{"formula": "theta-Al₂O₃", "case": "+2.25% shear deformation between [001] and [010]", "xc": "HSE06+D3(BJ)", "theoretical Eg [eV]": 6.27, "lab value": "unstrained Al2O3 (θ, C2/m): band gap 7.4 eV"}
{"formula": "La₂AgAl", "sg": "P4/mmm", "case": "external pressure of 6 GPa", "xc": "r²SCAN", "theoretical Eg [eV]": 0.00}
{"formula": "PbSnAs2", "sg": "R3m", "xc": "PBE+D3(BJ)", "remark": "doubtful: the gap is so narrow that the bands may be crossed or inverted", "theoretical Eg [eV]": 0.12}
{"formula": "Ga₂TeSe", "sg": "P3m1", "case": "17% unlike-species pairs, P3m1 ordering", "xc": "GLLB-SC", "theoretical Eg [eV]": 0.57, "lab value": "GaTe0.5Se0.5 (alloy, monoclinic, C2/m): band gap 1.8 eV (nanostructure, photoluminescence)"}